Computed values

TiSi2C3 (P3m1), +1% biaxial strain parallel to (10-10) by PET-OMAD-S+D3(BJ) (machine-learned potential) => average volume per atom 11.1 Å3/atom
Be3ZnSe4 (P-43m), under an applied pressure of 10 GPa by HSE06 => average volume per atom 16.6 Å3/atom
Ga3BP4 (R3m), under an applied pressure of 10 GPa by r2SCAN => average volume per atom 16.6 Å3/atom
BaTiAs2 (P6_3/mmc), +1.2% biaxial strain parallel to (0001) by SevenNet-0 (machine-learned potential) => average volume per atom 26.0 Å3/atom
InAl2BN4 (P-42m), uniaxial strain ∥ [001]: +3.6% by PET-OMAD-S (machine-learned potential) => average volume per atom 10.4 Å3/atom
BaLuAgSe3 (Cmcm) by GAM => average volume per atom 28.8 Å3/atom
Li4Zn4As3P (Cm) by r²SCAN+D3(BJ)-ATM => average volume per atom 15.9 Å3/atom
ordered LaSn0.25Ge0.75 (Cm), -1% biaxial strain parallel to (010) by r2SCAN => average volume per atom 28.1 Å3/atom
AsSBr (P2_1/m) by PET-OMat-S+D3(BJ) (machine-learned potential) => average volume per atom 25.2 Å3/atom
In2GaAsSb2 (P-4m2) by PBEsol => average volume per atom 30.4 Å3/atom
InAl3As4 (Amm2) by r2SCAN => average volume per atom 24.2 Å3/atom
HfZrTiS6 (R3) by rVV10 => average volume per atom 21.8 Å3/atom
RbNaCdSnS4 (I-4) by revPBE0+SOC => average volume per atom 29.1 Å3/atom
GeCu2O4 (C2/c) by HSE06 => average volume per atom 10.9 Å3/atom
TiMoNiAl (F-43m) by PET-OMat-S (machine-learned potential) => average volume per atom 14.2 Å3/atom
NaVOBr3Cl (P1) by rVV10 => average volume per atom 23.9 Å3/atom
HfCuPd3Zn (R3m) by HSE06 => average volume per atom 15.8 Å3/atom
fcc strontium by LDA => average volume per atom 48.8 Å3/atom [expt.: volume = 56.32 Å³/atom (diffraction)]
LaMnSi3 (I4mm) by mBEEF => average volume per atom 17.1 Å3/atom
antiperovskite Ba3SnO (Pm-3m) by PET-OMAD-S (machine-learned potential) => average volume per atom 31.6 Å3/atom [expt.: volume = 32.34 Å³/atom (diffraction)]
ordered Zn2Sn0.5Si0.5O4 (I-4) by r²SCAN+D3(BJ)-ATM => average volume per atom 12.2 Å3/atom
NbTa2C2 (R-3m) by OFR2 => average volume per atom 12.7 Å3/atom
SrAuSn (P4/nmm) by r2SCAN => average volume per atom 28.5 Å3/atom [expt.: SrAuSn (Pnma): volume = 25.91 Å³/atom (diffraction)]
strontium aluminum niobate (I4/m), uniaxial strain ∥ [110]: +1.2% by BEEF-vdW (remark: doubtful) => average volume per atom 12.2 Å3/atom
AlIn3S4Se2 (Cm) by optB88-vdW => average volume per atom 29.4 Å3/atom
Ba2Ag2S2Se (C2/m), +1.5% biaxial strain parallel to (001) by PBEsol => average volume per atom 27.8 Å3/atom
Ti3S3Se2Te (R3), uniaxial strain ∥ [0001]: +2.4% by rVV10 => average volume per atom 22.6 Å3/atom
Ti6Al2N (P-3m1) by r2SCAN => average volume per atom 15.1 Å3/atom
Pb2TeCl2 (C2/m) by LDA => average volume per atom 29.5 Å3/atom
K2Li2TeSe (Pmc21) by PET-OMAD-S (machine-learned potential) => average volume per atom 25.6 Å3/atom
BaCO3 (C2/m) by r2SCAN => average volume per atom 15.7 Å3/atom [expt.: BaCO3 (Pnma): volume = 15.22 Å³/atom (diffraction)]
ordered Cd0.25Hg0.25Zn0.5Te (Cm) by LDA => average volume per atom 30.3 Å3/atom